DFT results

Compound & Space group & System & Theory & Remark & Result & experiment \\
\hline
Ag1 Al1 Mg2 Te4 & I-42m, no. 121 & face: (1 1 0) & a search for surface states (r²SCAN+rVV10) & - & theoretical surface band gap 2.16 eV & - \\
LaTiO2N (lanthanum titanium oxynitride) & I212121, no. 24 & - & HSE06 hybrid DFT & - & theoretical band-gap energy 2.29 eV & - \\
Hf4 Zr5 & P63/mmc, no. 194 & - & GGA-PBEsol & - & net magnetization 0.00 μB per atom & - \\
Sr2InTaO6 & P21/c & - & DD-r²SCANH with spin-orbit coupling & - & theoretical band-gap energy 6.92 eV & band gap 3.84 eV (powder, diffuse reflectance) \\
Be3 Mg1 Po2 Te2 & Pmm2, no. 25 & - & r²SCAN+rVV10 & - & mass density 5.74 g/cm³; ΔE vs. competing phases 51 meV per atom; cohesive energy 3.31 eV per atom & - \\
Cd1 La2 O6 Pd1 & P21/c, no. 14 & - & the study of doping limits (r²SCAN, against HSE06's band edges) & - & p-type doping limit above the VBM 1.01 eV; n-type pinning energy below the CBM 0.78 eV; doping limit (lesser of n-type and p-type) 0.78 eV & - \\
Ag2BeSnSe4 & I-4 & (110) surface & the study of adsorption in HSE06 (starting from r²SCAN+rVV10's structures) & - & HSE06 ΔE_ads(S) 0.00 eV & - \\
As4 Au2 La2 Tb1 & C2/m, no. 12 & (001) facet & DFT-LDA & - & workfunction 5.48 eV & - \\
Al5 C4 N5 Si4 & P3m1, no. 156 & (11-20) facet, against: TiO2 & band alignment (HSE06, as a correction to r²SCAN+rVV10) & - & HSE06 conduction band offset at the most stable surface relative to rutile TiO2 1.03 eV; VBO relative to rutile TiO2 (HSE06, positive for a VBM below that of the rutile) -3.42 eV; lower of the electron and hole barriers from rutile TiO2 at the HSE06 level -3.42 eV & - \\
Pd7 Rh1 S8 & Pm, no. 6 & - & r2SCAN meta-GGA & - & shear modulus 35 GPa; elastic modulus 96 GPa & - \\
Ca2 Rh3 Si1 & R-3m, no. 166 & (20-25) facet & r2SCAN meta-GGA & - & surface energy σ 1.35 J/m² & - \\
B2 C2 Mg1 & Cmce, no. 64 & - & r2SCAN meta-GGA & - & ΔHf -0.23 eV per atom & - \\
YAlO3 (yttrium orthoaluminate) & R-3c, no. 167 & - & r2SCAN meta-GGA & - & static relative permittivity 43.6 & YAlO3 (Pnma): static permittivity 15.7 (at microwave frequency) \\
Cu1 Si1 Sr1 & P21/c, no. 14 & - & r2SCAN meta-GGA & - & ΔHf -0.36 eV per atom & - \\
Zr3C2Te & P63/mmc & - & r2SCAN meta-GGA & - & bulk elastic modulus 164 GPa & - \\
Tl2Sc6Sb3Te6 & R-3 & - & r2SCAN meta-GGA & - & mass density 5.74 g/cm³; ΔE vs. competing phases 24 meV per atom; cohesive energy 4.04 eV per atom; density of states at the Fermi energy 0.17 per eV per atom & - \\
B6 O12 U1 & R-3, no. 148 & - & r2SCAN meta-GGA & - & ΔHf -2.63 eV per atom & - \\
CaY14HfON15 & P4/mmm & - & r²SCAN+rVV10 & - & E_surf for the lowest-energy termination of the most easily formed face 0.92 J/m²; electron work function for the energetically most favorable surface orientation and termination 1.28 eV & - \\
As1 Hf2 Rh7 Sb6 Ta4 & P1, no. 1 & (001) facet & r2SCAN meta-GGA & may be polar & surface energy σ 1.69 J/m² & - \\
YPd & Cmcm & (101) surface & r2SCAN meta-GGA & - & surface energy σ 1.16 J/m² & - \\
Cu2Mg13O16 & C2/m & - & r²SCAN+U+rVV10 & - & ΔHf -2.60 eV per atom & - \\
Ga2Te3 (gallium(III) telluride) & Imm2, no. 44 & - & r2SCAN meta-GGA & - & mass density 5.37 g/cm³; ΔE vs. competing phases 10 meV per atom; cohesive energy 2.89 eV per atom & Ga2Te3 (F-43m): cohesive energy 3.04 eV per atom (heats of formation); Ga2Te3 (sphalerite, F-43m): density 5.75 g/cm³ \\
Ca4WO7 & P21 & - & HSE06 hybrid DFT & - & net magnetization 0.00 μB per atom & - \\
Bi2 S2 Se1 & Pnma, no. 62 & - & r²SCAN+rVV10 & - & volume per atom 26.1 Å³/atom & - \\
Al2 C3 Zr5 & R-3m, no. 166 & - & r2SCAN meta-GGA & - & volume per atom 16.6 Å³/atom & - \\
Ac2 As1 K1 Te2 & P-3m1, no. 164 & - & r²SCAN+rVV10 & - & net magnetization 0.00 μB per atom & - \\
Mn5 Si16 V3 & P21/m, no. 11 & (10-2) facet & r2SCAN meta-GGA & - & workfunction 4.22 eV & - \\
Au1 Ca2 Pd1 & Amm2, no. 38 & (001) facet, sites: 2 & the study of adsorption in the RPA (on RPBE's orbitals and structures) & - & random-phase approximation (RPA) energy of atop-bound H minus that at its lowest-energy alternative site -0.20 eV; RPA site-preference energy of CO (top minus best other site) 0.14 eV & - \\
Na2Ti4O9 (sodium tetratitanate) & P-3c1, no. 165 & - & r²SCAN+rVV10 & - & volume per atom 10.8 Å³/atom & - \\
Cr1 Fe1 Na3 O12 V3 & Ia-3, no. 206 & - & HSE06 hybrid DFT & - & theoretical minimum direct band gap 3.15 eV & - \\
KGaO2 (potassium metagallate) & Pbca, no. 61 & (001) facet & r2SCAN meta-GGA & - & surface energy σ 1.00 J/m² & - \\
C1 N1 Ta1 Ti1 & P63mc, no. 186 & (20-21) facet & r2SCAN meta-GGA & - & surface energy σ 2.52 J/m² & - \\